Simulation summary

[WC] ordered Sr₀.₅Ca₀.₅O₂ [C2]: volume = 13.7 Å³/atom
[r2SCAN] InGa₂P₂Sb [Cm]: volume = 24.6 Å³/atom
[HSE06] In₂BiSbS₆ [Pmn2₁]: volume = 24.9 Å³/atom
[BEEF-vdW] bismuth scandium aluminum nitride Bi₂Sc₂AlN₅ [R3m]: volume = 13.2 Å³/atom
[PBEsol] yttrium ruthenium palladium silicide YRuPdSi₂ [I4̄m2]: volume = 16.2 Å³/atom
[r2SCAN+D3(BJ)] Ti2WAl9 [Fmmm]: volume = 15.0 Å³/atom
[r2SCAN+SOC] tantalum niobium nitride TaNb₅N₃ [Cm]: volume = 13.4 Å³/atom
[rev-vdW-DF2] gold tin antimonide AuSnSb₂ [Cmmm]: volume = 27.3 Å³/atom
[MACE-MPA-0 (machine-learned potential)] barium gallium arsenide BaGa₂As₂ [R3̄m]: volume = 26.7 Å³/atom [measured: BaGa2As2 (P21/c): volume 25.62 Å³/atom (200 K, diffraction)]
[PET-OMAD-S (machine-learned potential)] Li₃ClIBr [Cc]: volume = 25.0 Å³/atom
[PET-OMat-S (machine-learned potential)] SrCr2C2 [I4/mmm], -1% biaxial strain in the (001) plane: volume = 14.1 Å³/atom
[HISS] In₂Ga₄PAs₅ [P3m1]: volume = 23.8 Å³/atom
[PBEsol] K₂SiH₆ [P3̄m1]: volume = 11.9 Å³/atom
[rSCAN] gold titanium arsenide AuTi₂As₃ [P4̄m2]: volume = 17.3 Å³/atom
[PBEsol] Ca2AuBi [Fm-3m]: volume = 26.3 Å³/atom
[r2SCAN] intermetallic SrCu₂Ag₃ [R3m]: volume = 19.1 Å³/atom